MACE-MPA-0 (machine-learned potential) gives Ni4TiZr2Si4 [Imm2, No. 44] a cell volume per atom of 13.9 Å3/atom. HSE06+D3 predicts that PtHf3S2Se6 [P2/m, No. 10] has a cell volume per atom of 23.9 Å3/atom. PBEsol predicts that Zr2AlAgO6 [Pmm2, No. 25] has a cell volume per atom of 13.3 Å3/atom. r²SCAN predicts that In2AuSrGe [I4mm, No. 107] has a cell volume per atom of 24.6 Å3/atom. PET-OMat-S (machine-learned potential) predicts that ordered Cd0.625Hg0.375S [P3m1, No. 156] (P3m1 order with 38% unlike pairs) has a cell volume per atom of 26.5 Å3/atom. r²SCAN predicts that Cu2SiSe3 [Cc] (+4.5% biaxial strain in the (100) plane) has a cell volume per atom of 22.0 Å3/atom. N12 predicts that Ni2PtCo3W2 [Pmm2, No. 25] (-0.75% uniaxial strain along [001]) has a cell volume per atom of 12.0 Å3/atom. MACE-MPA-0 (machine-learned potential) gives ordered Mg0.5Cd0.25Zn0.25S [P3m1, No. 156] (+1.2% biaxial strain in the (0001) plane) a cell volume per atom of 23.6 Å3/atom. r²SCAN predicts that Pd7Hf [Fm-3m, No. 225] (at 4.5 GPa) has a cell volume per atom of 15.1 Å3/atom. PBEsol predicts that Pb2S3 [P21/c, No. 14] (at 1 GPa) has a cell volume per atom of 24.4 Å3/atom. r²SCAN predicts that Ga6SbN2As5 [Cm] has a cell volume per atom of 19.9 Å3/atom. MACE-MPA-0 (machine-learned potential) gives Pb3Mg3Se2Te4 [P3m1, No. 156] a cell volume per atom of 37.6 Å3/atom. PET-MAD-S 1.6 (machine-learned potential) gives LuYSrF8 [C2/c, No. 15] a cell volume per atom of 12.9 Å3/atom. PET-OMAD-S+D3(BJ) (machine-learned potential) gives C11H20N2O3 [P1] (at 2 GPa) a cell volume per atom of 7.2 Å3/atom. In experiments on C11H20N2O3 (P1) at ambient pressure, the volume is 8.64 Å³/atom (298 K, diffraction). PET-OMat-S (machine-learned potential) predicts that V3BaO8 [C2/m, No. 12] (+1% biaxial strain in the (001) plane) has a cell volume per atom of 16.2 Å3/atom. PBEsol predicts that bismuth oxyselenide (Bi2O2Se) [I4/mmm, No. 139] has a cell volume per atom of 18.2 Å3/atom. Experiment gives it a volume of 18.49 Å³/atom (diffraction). rev-vdW-DF2 predicts that Mn2WMgB4 [Pmmm, No. 47] has a cell volume per atom of 9.7 Å3/atom. r²SCAN gives Mn6CrTi5 [Immm, No. 71] (at 10 GPa) a cell volume per atom of 12.1 Å3/atom. HSE06 predicts that CsRb3P2I10 [Pmm2] has a cell volume per atom of 47.1 Å3/atom. r²SCAN gives SbGaCl6 [R-3, No. 148] a cell volume per atom of 24.4 Å3/atom. In experiments on SbGaCl6 (P21/c), the volume is 29.48 Å³/atom (diffraction). r2SCAN+D3(BJ) predicts that 1T-niobium disulfide (-1% uniaxial strain along [0001]) has a cell volume per atom of 19.0 Å3/atom. PET-OMat-S (machine-learned potential) gives Sn3Si7 [Cm] a cell volume per atom of 24.5 Å3/atom. LAK gives Mg3STe2 [Imm2] a cell volume per atom of 30.1 Å3/atom. PBEsol gives BaAgPSe4 [I-4] (remark: doubtful: it relaxed to a cell whose proportions differ from the given one's by over 8%) a cell volume per atom of 31.2 Å3/atom. PBEsol gives TaNbPd6 [P-6m2] a cell volume per atom of 15.0 Å3/atom. r2SCAN+rVV10 gives RhBaO6I [P312, No. 149] (at 15 GPa) a cell volume per atom of 13.4 Å3/atom. PBEsol gives SrCuInS3 [Cmcm] (-0.5% uniaxial strain along [001]) a cell volume per atom of 20.1 Å3/atom. PBEsol gives SnPt8 [I4/mmm, No. 139] (+0.8% biaxial strain in the (110) plane) a cell volume per atom of 15.5 Å3/atom. LDA gives Al2Hg2Y [I4/mmm, No. 139] a cell volume per atom of 20.2 Å3/atom. PET-MAD-S 1.6 (machine-learned potential) predicts that ordered La2Ni2GeAs0.5P0.5 [Imm2, No. 44] (+0.8% uniaxial strain along [010]) has a cell volume per atom of 20.5 Å3/atom. vdW-DF2 predicts that In3Ga3PAs5 [R3] has a cell volume per atom of 28.6 Å3/atom. PET-MAD-S 1.6+D3(BJ) (machine-learned potential) predicts that ZrSPo [Pnma, No. 62] (+3% uniaxial strain along [100]) has a cell volume per atom of 28.6 Å3/atom.